## VAu4 (space group I4/m)
GGA-PBE results
remark: not the ground state
bulk resistivity × MFP, directional mean: 15.70 10⁻¹⁶ Ω m²
ρ0λ within the basal plane: 16.27 10⁻¹⁶ Ω m²
product of resistivity and electron mean free path along the c direction: 14.67 10⁻¹⁶ Ω m²

## tetragonal RuCuAl2 (space group P4/mmm)
GGA-PBEsol results
bulk resistivity × MFP, directional mean: 12.10 10⁻¹⁶ Ω m²
ρ0λ within the basal plane: 12.11 10⁻¹⁶ Ω m²
product of resistivity and electron mean free path along the c direction: 12.09 10⁻¹⁶ Ω m²
Voigt-Reuss-Hill Poisson ratio ν_VRH: 0.274
longitudinal wave speed cL in a polycrystal: 6.485 km/s
speed of sound (shear waves, polycrystal): 3.618 km/s

## tetragonal TiNbB2 (space group P4/mmm), on the lattice of TiNbC2
GGA-PBE results
bulk resistivity × MFP, directional mean: 8.669 10⁻¹⁶ Ω m²
ρ0λ within the basal plane: 8.773 10⁻¹⁶ Ω m²
product of resistivity and electron mean free path along the c direction: 8.469 10⁻¹⁶ Ω m²
Voigt-Reuss-Hill Poisson ratio ν_VRH: 0.281
longitudinal wave speed cL in a polycrystal: 9.015 km/s
speed of sound (shear waves, polycrystal): 4.976 km/s

## rhombohedral AgCoAl3 (space group R3m)
GGA-PBE results
bulk resistivity × MFP, directional mean: 9.805 10⁻¹⁶ Ω m²
ρ0λ within the basal plane: 9.987 10⁻¹⁶ Ω m²
product of resistivity and electron mean free path along the c direction: 9.459 10⁻¹⁶ Ω m²

## hexagonal FeCo2Pt (space group P-6m2)
GGA-PBEsol results
bulk resistivity × MFP, directional mean: 8.231 10⁻¹⁶ Ω m²
ρ0λ within the basal plane: 7.045 10⁻¹⁶ Ω m²
product of resistivity and electron mean free path along the c direction: 12.41 10⁻¹⁶ Ω m²

## trigonal Fe2PtNi (space group P3m1), on the lattice of Ru2PtNi
GGA-PBE results
bulk resistivity × MFP, directional mean: 8.124 10⁻¹⁶ Ω m²
ρ0λ within the basal plane: 6.446 10⁻¹⁶ Ω m²
product of resistivity and electron mean free path along the c direction: 16.96 10⁻¹⁶ Ω m²

## tetragonal TaRuCoPt (space group P4mm)
GGA-PBE results
bulk resistivity × MFP, directional mean: 9.649 10⁻¹⁶ Ω m²
ρ0λ within the basal plane: 8.860 10⁻¹⁶ Ω m²

## trigonal IrRhCo2 (space group P3m1)
GGA-PBEsol results
bulk resistivity × MFP, directional mean: 6.310 10⁻¹⁶ Ω m²
ρ0λ within the basal plane: 5.946 10⁻¹⁶ Ω m²
product of resistivity and electron mean free path along the c direction: 7.191 10⁻¹⁶ Ω m²

## Rh (space group Fm-3m)
GGA-PBEsol results
bulk resistivity × MFP, directional mean: 3.218 10⁻¹⁶ Ω m²
measured: Rh (Fm-3m): product of resistivity and mean free path 4.5 10⁻¹⁶ Ω m² (film, by Fuchs' model, Fuchs-Sondheimer fit of resistivity against thickness)

## cubic PtIn4 (space group Im-3m)
GGA-PBEsol results
bulk resistivity × MFP, directional mean: 9.038 10⁻¹⁶ Ω m²
Voigt-Reuss-Hill Poisson ratio ν_VRH: 0.302
longitudinal wave speed cL in a polycrystal: 3.581 km/s
speed of sound (shear waves, polycrystal): 1.907 km/s
Debye temperature from elastic constants: 217.7 K

## tetragonal Pb2CuIn (space group P4/mmm)
GGA-PBEsol results
bulk resistivity × MFP, directional mean: 9.483 10⁻¹⁶ Ω m²
ρ0λ within the basal plane: 9.776 10⁻¹⁶ Ω m²
product of resistivity and electron mean free path along the c direction: 8.947 10⁻¹⁶ Ω m²
Voigt-Reuss-Hill Poisson ratio ν_VRH: 0.421
longitudinal wave speed cL in a polycrystal: 2.599 km/s
speed of sound (shear waves, polycrystal): 0.961 km/s

## tetragonal FePt2Ni (space group P4/mmm)
GGA-PBEsol results
bulk resistivity × MFP, directional mean: 7.988 10⁻¹⁶ Ω m²
ρ0λ within the basal plane: 7.691 10⁻¹⁶ Ω m²
product of resistivity and electron mean free path along the c direction: 8.655 10⁻¹⁶ Ω m²

## 1T-vanadium(IV) selenide (space group P-3m1), on the lattice of PtSe2
PBE+D3(BJ) results
bulk resistivity × MFP, directional mean: 13.31 10⁻¹⁶ Ω m²
ρ0λ within the basal plane: 10.28 10⁻¹⁶ Ω m²
product of resistivity and electron mean free path along the c direction: 32.34 10⁻¹⁶ Ω m²

## tetragonal RhNiAl2 (space group P4/mmm)
GGA-PBE results
bulk resistivity × MFP, directional mean: 11.17 10⁻¹⁶ Ω m²
ρ0λ within the basal plane: 11.78 10⁻¹⁶ Ω m²
product of resistivity and electron mean free path along the c direction: 10.13 10⁻¹⁶ Ω m²
Voigt-Reuss-Hill Poisson ratio ν_VRH: 0.306
longitudinal wave speed cL in a polycrystal: 6.332 km/s
speed of sound (shear waves, polycrystal): 3.346 km/s

## tetragonal CaCo2P2 (space group I4/mmm)
GGA-PBEsol results
bulk resistivity × MFP, directional mean: 13.00 10⁻¹⁶ Ω m²
ρ0λ within the basal plane: 14.09 10⁻¹⁶ Ω m²
product of resistivity and electron mean free path along the c direction: 11.26 10⁻¹⁶ Ω m²

## hcp elemental ruthenium (space group P63/mmc)
GGA-PBEsol results
bulk resistivity × MFP, directional mean: 4.575 10⁻¹⁶ Ω m²
ρ0λ within the basal plane: 5.146 10⁻¹⁶ Ω m²
product of resistivity and electron mean free path along the c direction: 3.743 10⁻¹⁶ Ω m²
Voigt-Reuss-Hill Poisson ratio ν_VRH: 0.240
longitudinal wave speed cL in a polycrystal: 7.152 km/s
speed of sound (shear waves, polycrystal): 4.184 km/s
measured: Poisson's ratio 0.25 (hcp), longitudinal speed of sound 6.534 km/s (298 K), transverse speed of sound 3.93 km/s (single crystal, 295 K); Ru (P63/mmc): product of resistivity and mean free path 5.06 10⁻¹⁶ Ω m² (film, by Fuchs' model, Fuchs-Sondheimer fit of resistivity against thickness)

## hexagonal Ru3Rh (space group P-6m2), on the lattice of Ru3Co
GGA-PBEsol results
bulk resistivity × MFP, directional mean: 5.027 10⁻¹⁶ Ω m²

## tetragonal CuTaCo2 (space group P4/mmm)
GGA-PBE results
bulk resistivity × MFP, directional mean: 15.97 10⁻¹⁶ Ω m²
ρ0λ within the basal plane: 13.55 10⁻¹⁶ Ω m²
product of resistivity and electron mean free path along the c direction: 24.86 10⁻¹⁶ Ω m²

## tetragonal TaRuNi2 (space group P4/mmm)
GGA-PBE results
bulk resistivity × MFP, directional mean: 9.818 10⁻¹⁶ Ω m²
ρ0λ within the basal plane: 13.10 10⁻¹⁶ Ω m²
product of resistivity and electron mean free path along the c direction: 6.541 10⁻¹⁶ Ω m²
Voigt-Reuss-Hill Poisson ratio ν_VRH: 0.297
longitudinal wave speed cL in a polycrystal: 5.544 km/s
speed of sound (shear waves, polycrystal): 2.980 km/s

## Ti2Ag (space group P63/mmc), on the lattice of Ti2Ga
GGA-PBE results
bulk resistivity × MFP, directional mean: 11.00 10⁻¹⁶ Ω m²
ρ0λ within the basal plane: 19.85 10⁻¹⁶ Ω m²
product of resistivity and electron mean free path along the c direction: 5.814 10⁻¹⁶ Ω m²

## tetragonal CoTiAl (space group I4mm)
GGA-PBEsol results
bulk resistivity × MFP, directional mean: 12.33 10⁻¹⁶ Ω m²
ρ0λ within the basal plane: 12.03 10⁻¹⁶ Ω m²
product of resistivity and electron mean free path along the c direction: 12.98 10⁻¹⁶ Ω m²
Voigt-Reuss-Hill Poisson ratio ν_VRH: 0.291
longitudinal wave speed cL in a polycrystal: 6.755 km/s
speed of sound (shear waves, polycrystal): 3.670 km/s

## HfTiCN (space group P4/mmm)
GGA-PBEsol results
bulk resistivity × MFP, directional mean: 10.20 10⁻¹⁶ Ω m²
ρ0λ within the basal plane: 10.51 10⁻¹⁶ Ω m²
product of resistivity and electron mean free path along the c direction: 9.634 10⁻¹⁶ Ω m²
Voigt-Reuss-Hill Poisson ratio ν_VRH: 0.206
longitudinal wave speed cL in a polycrystal: 7.487 km/s
speed of sound (shear waves, polycrystal): 4.557 km/s
measured: HfTiCN (alloy, Fm-3m): Poisson's ratio 0.21 (sound velocity)

## tetragonal CoNi2Fe2 (space group I4/mmm), on the lattice of CoNi2Al2
GGA-PBE results
bulk resistivity × MFP, directional mean: 9.030 10⁻¹⁶ Ω m²
ρ0λ within the basal plane: 8.088 10⁻¹⁶ Ω m²
product of resistivity and electron mean free path along the c direction: 11.77 10⁻¹⁶ Ω m²

## tetragonal Hf2CrCN2 (space group I4/mmm), on the lattice of Hf2TiCN2
GGA-PBEsol results
bulk resistivity × MFP, directional mean: 12.43 10⁻¹⁶ Ω m²
ρ0λ within the basal plane: 10.05 10⁻¹⁶ Ω m²
product of resistivity and electron mean free path along the c direction: 23.59 10⁻¹⁶ Ω m²